{"formula": "Cd₄MgZnSe₅Te", "sg": "Cm", "xc": "r2SCAN0+SOC", "average volume per atom [Å3/atom]": 28.1}
{"formula": "BaSrAgZn", "sg": "R3m", "xc": "HSE12+SOC", "average volume per atom [Å3/atom]": 39.4}
{"formula": "AuInTe2", "sg": "I-42d", "xc": "HSE06", "average volume per atom [Å3/atom]": 33.2}
{"formula": "B₅PAs₃Sb", "sg": "R3m", "xc": "GFN1-xTB (tight binding)", "average volume per atom [Å3/atom]": 13.5}
{"formula": "IrAuCu₂", "sg": "R3m", "xc": "HSE06", "average volume per atom [Å3/atom]": 14.0}
{"formula": "La₃Ga₂", "sg": "I4/mmm", "case": "(001) biaxial strain, ε = -1.5%", "xc": "HSEsol", "remark": "doubtful: it relaxed to a cell whose proportions differ from the given one's by over 8%", "average volume per atom [Å3/atom]": 29.4}
{"formula": "Heusler TiCu2In", "sg": "Fm-3m", "experiment": "volume = 15.05 Å³/atom (diffraction)", "xc": "LDA", "average volume per atom [Å3/atom]": 14.1}
{"formula": "CsGaH₄", "sg": "F-43m", "xc": "LDA", "average volume per atom [Å3/atom]": 17.6}
{"formula": "manganese carbodiimide (MnCN₂)", "sg": "R-3m", "xc": "PBEsol", "average volume per atom [Å3/atom]": 10.8}
{"formula": "stannite Cu2CdSiTe4", "sg": "I-42m", "xc": "SCAN", "average volume per atom [Å3/atom]": 27.5}
{"formula": "Al₅N₂As₃", "sg": "Imm2", "xc": "r²SCAN", "average volume per atom [Å3/atom]": 16.8}
{"formula": "Ba₂O₂Te", "sg": "C2/m", "xc": "PBEsol", "average volume per atom [Å3/atom]": 25.1}
{"formula": "cubic calcium metasilicate perovskite", "experiment": "CaSiO3 (P-1): volume = 12.18 Å³/atom (diffraction)", "xc": "MACE-MPA-0 (machine-learned potential)", "average volume per atom [Å3/atom]": 9.4}
{"formula": "SrMg₂PAs", "sg": "Cm", "xc": "r²SCAN", "average volume per atom [Å3/atom]": 24.1}
{"formula": "HfW₂Si₆", "sg": "C222", "xc": "vdW-DF-C09", "average volume per atom [Å3/atom]": 14.3}
{"formula": "ZrVS₃Te", "sg": "P3m1", "xc": "vdW-DF2", "average volume per atom [Å3/atom]": 24.8}